Simulation summary

Q: What does EAM (force field) give for AgAl2PtTi2 [P-6m2]?
A: The volume per atom is 17.1 Å³/atom.

Task: estimate the r2SCAN result for RbSb2 [C2/m].
Answer: volume per atom 41.5 Å³/atom

Q: What does SevenNet-l3i5 (machine-learned potential) give for Fe4Ge [I4/m] (remark: doubtful: it relaxed to a cell whose proportions differ from the given one's by over 8%)?
A: The volume per atom is 12.1 Å³/atom.

Task: estimate the r2SCAN+rVV10 result for FeHf4Pt [P4/mcc].
Answer: volume per atom 18.8 Å³/atom

Task: estimate the PET-OMAD-S (machine-learned potential) result for TaW2Ga4 [C2/m].
Answer: volume per atom 15.3 Å³/atom

Q: What does MACE-MPA-0 (machine-learned potential) give for AlGaPSb [Cm]?
A: The volume per atom is 25.0 Å³/atom.

Task: estimate the HSE06 result for LuO2 [C2/m].
Answer: volume per atom 12.2 Å³/atom

Q: What does MACE-MPA-0 (machine-learned potential) give for CrW5Os2S8 [P1]?
A: The volume per atom is 15.6 Å³/atom.

Task: estimate the r2SCAN result for Pd2CuIn [P3m1].
Answer: volume per atom 15.9 Å³/atom

Task: estimate the PBEsol result for Ba5MgSr4 [P4/mmm].
Answer: volume per atom 52.7 Å³/atom

Q: What does r2SCAN give for CuGaSn [R-3m]?
A: The volume per atom is 19.0 Å³/atom.

Task: estimate the PBEsol result for SeTeV6 [Pm-3].
Answer: volume per atom 13.5 Å³/atom

Task: estimate the PBEsol result for YTi6Sn4 [R-3m].
Answer: volume per atom 19.3 Å³/atom

Task: estimate the r2SCAN result for MoN4Ti4 [I4/m].
Answer: volume per atom 10.4 Å³/atom

Task: estimate the PET-OMat-S (machine-learned potential) result for CaSiN2 [I-42d].
Answer: volume per atom 12.3 Å³/atom
Experimentally, CaSiN2 (Pbca) has a volume of 12.11 Å³/atom (150 K, diffraction).

Q: What does PET-MAD-S 1.6 (machine-learned potential) give for HgPb2Se4Sn [P2/m]?
A: The volume per atom is 27.5 Å³/atom.

Task: estimate the r2SCAN result for AuNiSn3 [P21/c].
Answer: volume per atom 20.7 Å³/atom

Q: What does rev-vdW-DF2 give for AsP5 [Cm]?
A: The volume per atom is 20.0 Å³/atom.

Task: estimate the PBEsol result for AgAu4In [P2/m].
Answer: volume per atom 17.5 Å³/atom

Q: What does MACE-MPA-0+D3(BJ) (machine-learned potential) give for HSSeV [Pm]?
A: The volume per atom is 14.3 Å³/atom.

Task: estimate the HSE12s result for AuErRuSn [I-4m2].
Answer: volume per atom 19.1 Å³/atom

Task: estimate the r2SCAN+D3(BJ)-ATM+SOC result for Ir2RhSc4 [R-3m].
Answer: volume per atom 18.4 Å³/atom

Q: What does PBEsol give for AsLa2Te [R-3m]?
A: The volume per atom is 30.5 Å³/atom.

Task: estimate the r2SCAN+D3(BJ) result for HfS2Se2Zr [Cm].
Answer: volume per atom 24.0 Å³/atom